Crystal; Space group; System; Theory; Remark; Result; experiment
Ti6Mo2Cu3Ni; I4mm; -; DFT-HSE06; -; electronic density of states near the Fermi level (within about 0.4 eV) 0.783 states/eV per atom; -
ZnHgIn2F10; P-1; -; DFT (LDA); doubtful: it includes the strain energy of another functional's geometry; formation energy from the elements -2.3 eV per atom; -
NaInTiF6; P312; -; GW (G0W0 from HSE06); -; calculated minimum direct band gap 6.551 eV; -
VNbMoP3; R3; (0001)-plane biaxial strain: -0.8%; DFT-r2SCAN; without LO-TO splitting; highest Γ-point phonon frequency 415 cm-1; -
IrTeBr; P3m1; -; rev-vdW-DF2; -; formation energy from the elements -0.3 eV per atom; -
CsSiO6I; P312; -; SevenNet-0 (machine-learned potential); -; formation energy from the elements -1.4 eV per atom; -
Cs2BaMnBr6; P-3m1; -; DFT-PBEsol; -; magnetic moment 0.5 Bohr magnetons per atom; -
Pd7In; I4/mmm; -; DFT-HSE06; -; formation energy from the elements -0.3 eV per atom; -
K2CaSn2S4; C2/m; (100)-plane biaxial strain: +1.2%; DFT-HSE06; -; calculated minimum direct band gap 1.662 eV; -
GaAl3SbAs3; P3m1; -; PET-OMat-S+D3(BJ) (machine-learned potential); without LO-TO splitting; highest Γ-point phonon frequency 366 cm-1; -
MgP2; Pna21; -; DFT-r2SCAN; -; "aggregate shear-wave velocity V_S 3.482 km s⁻¹; θ_D from the mean sound velocity 408.1 K"; -
Cu7In; Fm-3m; -; DFT (LDA); -; formation energy from the elements 0.0 eV per atom; -
Al3InTe4; I-42m; -; DFT (LDA); doubtful: the cell and its end members may not have kept one structure; excess enthalpy over a mechanical mixture of I4/mcm InTe and I4/mcm AlTe 86.46 meV per atom; -
Sc2Co3Ga; R-3m; at 10 GPa; CHGNet 0.3.0 (machine-learned potential); without LO-TO splitting; highest Γ-point phonon frequency 312 cm-1; -
NiWO4; P2/c; +1% biaxial strain in the (001) plane; SevenNet-0 (machine-learned potential); not the ground state; V/N 11 Å³ per atom; unstrained NiWO4 (P2/c): volume = 10.65 Å³/atom (diffraction)
In2Al2GaSb4As; Imm2; -; DFT-HSE06; -; electron band mass 0.06 m_0; -
MgZn2SeTe2; Imm2; lattice fixed to that of CdZn2SeTe2; DD-RSH-CAM; -; calculated E_gap 2.8 eV; -
LuCo3B2; P6/mmm; -; DFT-PBEsol; -; bulk resistivity at room temperature 14 micro-ohm cm; -
GaAsSSe3; P1; on the lattice of InAsSSe3; GW (G0W0 from r2SCAN); -; calculated minimum direct band gap 2.497 eV; -
Hf4GeC3; Pm-3m; -; MS2; -; formation energy from the elements -0.5 eV per atom; -
Cd3Zn2Se2Te3; R3m; (0001)-plane biaxial strain: -0.75%; DFT-HSE06; -; V/N 30 Å³ per atom; -
HfTi4VN6; P3m1; -; N12; -; formation energy from the elements -1.5 eV per atom; -
NbPt2; Cmcm; -; DFT-r2SCAN; -; formation energy from the elements -0.7 eV per atom; -
AuSn; I4/mmm; -; vdW-DF3-opt2; -; formation energy from the elements -0.1 eV per atom; AuSn (NiAs type, P63/mmc): formation enthalpy = -30.1 kJ/mol (298 K)
Zr2MoCN; C2; -; HSE12s; -; electronic density of states near the Fermi level (within about 0.2 eV) 0.263 states/eV per atom; -
RhCuTe4; P2/m; uniaxially strained by +1.6% along [100], zero transverse strain; rev-vdW-DF2; -; electronic density of states near the Fermi level (within about 0.2 eV) 0.306 states/eV per atom; -
SbN9; R-3; at 8 GPa; GW (G0W0 from PBEsol); -; calculated minimum direct band gap 3.304 eV; -
CsKCd2SPo2; Cm; -; HLE17; -; calculated E_gap 1.7 eV; -
BeCd2Zn2Te5; Imm2; -; DFT-r2SCAN; -; "D_calc 5.580 g/cm3; nearest-neighbor distance averaged over all atoms 2.645 Å; unit cell dimension a 4.352 Å; lattice parameter b 4.352 Å; lattice constant c 31.51 Å; mean distance between the beryllium site and the 4 closest atoms 2.532 Å"; -
Cr2Zn; I4/mmm; -; DFT-r2SCAN; "not the ground state; doubtful"; minimum optical phonon frequency ω_min at the Γ point (imaginary modes negative) 109.6 cm-1; -
CsGaH4; F-43m; -; HISS; -; calculated minimum direct band gap 6.328 eV; -
AlGa3P2N2; I4/mmm; -; LDA (VWN); doubtful: it includes the strain energy of another functional's geometry; excess enthalpy over a mechanical mixture of P4/mmm Ga2PN and P4/mmm Al2PN -7.171 meV per atom; -